{"formula": "Ba2Ag2S2Se", "sg": "C2/m", "xc": "HSE06", "calculated band gap [eV]": 2.00}
{"formula": "hexagonal perovskite Ba₅Ta₄O₁₅", "case": "+1.6% [1-100] uniaxial strain, lateral dimensions fixed", "xc": "HSE06", "remark": "without LO-TO splitting", "top optical phonon [cm⁻¹]": 869}
{"formula": "Ti3FeRh2", "sg": "P4/mmm", "xc": "r²SCAN", "remark": "doubtful: the cells may be in different spin or electronic states, so their differences needn't come from the stated change", "lowest optical phonon at the zone centre (negative if imaginary) [cm⁻¹]": 59.72}
{"formula": "MoTeS₄", "sg": "P2/m", "xc": "rVV10", "remark": "doubtful: it relaxed to a cell whose proportions differ from the given one's by over 8%", "bulk modulus [GPa]": 38}
{"formula": "CaAg", "sg": "Cmcm", "xc": "GGA-PBEsol", "density [g/cm³]": 4.742, "mean distance to the nearest neighbour [Å]": 2.972, "lattice constant a [Å]": 4.092, "lattice constant b [Å]": 11.21, "lattice constant c [Å]": 4.518, "mean distance from the Ca site to its 7 nearest neighbours [Å]": 3.155, "experiment": "a = 4.08, b = 11.48, c = 4.65 Å (diffraction, on the paper's own axes)"}
{"formula": "Na₂GeTeO₆", "sg": "R-3", "xc": "GGA-PBEsol", "remark": "without LO-TO splitting", "top optical phonon [cm⁻¹]": 781}
{"formula": "GaAl₂As₃", "sg": "Imm2", "case": "4 GPa", "xc": "r²SCAN", "lowest optical phonon at the zone centre (negative if imaginary) [cm⁻¹]": 84.93, "mean lattice thermal conductivity at 300 K [W/(m K)]": 52.62, "mean lattice thermal conductivity at 300 K with a single isotope of each element [W/(m K)]": 53.31}
{"formula": "AgMgCuS2", "sg": "Pccm", "case": "at 1.5 GPa", "xc": "HSE06", "volume [Å³ per atom]": 19.8}
{"formula": "HfAgNiAl", "sg": "P6₃mc", "xc": "r²SCAN+SOC", "volume [Å³ per atom]": 16.1}
{"formula": "YScCSe", "sg": "P-6m2", "xc": "HSE06", "remark": "doubtful", "calculated smallest direct gap [eV]": 1.172}
{"formula": "ordered LaSb₀.₇₅As₀.₂₅", "sg": "Pm-3m", "xc": "LDA", "volume [Å³ per atom]": 31.6}
{"formula": "La₂Au", "sg": "Fm-3m", "xc": "r²SCAN+SOC", "energy of formation [eV per atom]": -0.50}
{"formula": "2H-SiC", "case": "(11-20) plane strained biaxially by +0.8%", "xc": "r²SCAN-L", "volume [Å³ per atom]": 10.5, "experiment": "unstrained SiC (P63mc): volume 10.34 Å³/atom (diffraction)"}
{"formula": "InGaBP₃", "sg": "P6₃mc", "xc": "r²SCAN", "volume [Å³ per atom]": 19.0}
{"formula": "ordered RbKSe₀.₅S₀.₅", "sg": "Pmn2₁", "case": "(010) plane strained biaxially by +1%", "xc": "r²SCAN", "energy relative to the unstrained cell [meV/atom]": 0.792, "mean in-plane stress, positive in tension [GPa]": 0.366}
{"formula": "Zr4N", "sg": "Cmmm", "xc": "MS-PBEl", "density of states within about 0.2 eV of the Fermi level [states/eV per atom]": 0.639}
{"formula": "Sc₂PtCuAl₄", "sg": "Amm2", "xc": "PET-MAD-S 1.6 (machine-learned potential)", "lowest optical phonon at the zone centre (negative if imaginary) [cm⁻¹]": 119.1}
{"formula": "InTaO₄", "sg": "I4₁md", "xc": "r²SCAN+D3(BJ)", "volume [Å³ per atom]": 12.2, "experiment": "InTaO4 (P2/c): volume 11.98 Å³/atom (diffraction)"}
{"formula": "SrCa₂PbTe₂Se₂", "sg": "P2/m", "xc": "evGW@r²SCAN", "calculated band gap [eV]": 3.17}
{"formula": "AgCu₅", "sg": "P4/mmm", "case": "10 GPa", "xc": "LDA", "density of states within about 0.2 eV of the Fermi level [states/eV per atom]": 0.289}
{"formula": "TlRbSe", "sg": "F-43m", "xc": "r²SCAN", "hole mass (harmonic mean over directions) [m_e]": 1.047}
{"formula": "ordered Ta₀.₂₅Nb₁.₇₅Mo", "sg": "I4/mmm", "xc": "SevenNet-l3i5 (machine-learned potential)", "bulk modulus [GPa]": 198}
{"formula": "TaIrPtAl", "sg": "R3m", "case": "in the unit cell of TaIrCoAl", "xc": "AM05", "density of states within about 0.4 eV of the Fermi level [states/eV per atom]": 0.806}
{"formula": "Ge3As4", "sg": "Fd-3m", "xc": "GGA-PBEsol", "lowest optical phonon at the zone centre (negative if imaginary) [cm⁻¹]": -34.73}
{"formula": "SnWMoS₆", "sg": "Cm", "case": "uniaxial strain ε = -1% along [010]", "xc": "HSE06+D3(BJ)", "calculated smallest direct gap [eV]": 0.969}
{"formula": "MgCdZn2Te4", "sg": "P-42m", "xc": "GGA-PBEsol", "mean electron mass [electron masses]": 0.10}
{"formula": "Sc₂AuIn", "sg": "P4/mmm", "case": "2 GPa", "xc": "LDA", "lowest optical phonon at the zone centre (negative if imaginary) [cm⁻¹]": 83.13}
{"formula": "ordered In₀.₅Ga₀.₂₅Al₀.₂₅As₀.₇₅P₀.₂₅", "sg": "Cm", "xc": "r²SCAN+D3(BJ)", "calculated band gap [eV]": 1.02}
{"formula": "Ag₂PbTe₃", "sg": "Imm2", "xc": "HISS", "volume [Å³ per atom]": 34.3}
{"formula": "NaAgF₂", "sg": "R-3m", "xc": "LDA", "energy of formation [eV per atom]": -1.92}
{"formula": "Ba₂ZrPtO₆", "sg": "Fm-3m", "xc": "r²SCAN", "energy of formation [eV per atom]": -2.73}
{"formula": "Ca₂CuO₃", "sg": "Immm", "case": "uniaxial strain ε = -1% along [100]", "xc": "r²SCAN", "density of states within about 0.2 eV of the Fermi level [states/eV per atom]": 0.115, "energy relative to the unstrained cell [meV/atom]": 0.705, "uniaxial stress, positive in tension [GPa]": -1.856}